With LDA, we obtain for AgBiGe2P4 in I-4 a mean atomic volume of 22 Å^3/atom.

Calculations on Li8GeO6 in R-3 with rigid-ion Morse (force field) yield a mean atomic volume of 8 Å^3/atom. In the lab, Li8GeO6 (P63cm) shows a volume of 9.37 Å³/atom (diffraction).

With PET-OMAD-S (machine-learned potential), we obtain for zincblende CoN (under uniaxial strain of -3.6% in the [111] direction) an elastic strain energy of 4.761 meV/atom and a tension-positive uniaxial stress of -4.980 GPa.

With r2SCAN+D3(BJ), we obtain for AsI3 in R-3 (under uniaxial strain of +2% in the [1-100] direction) a conduction-band effective mass of 0.78 m₀.